HSE06 predicts that tetragonal SrTiO3 [I4/mcm] has a V/N of 12 Å³ per atom. In experiments on it, the volume is 11.84 Å³/atom (diffraction).
PET-OMat-S (machine-learned potential) gives Li₂BaSiSSe₃ [Cm, monoclinic] a V/N of 25 Å³ per atom.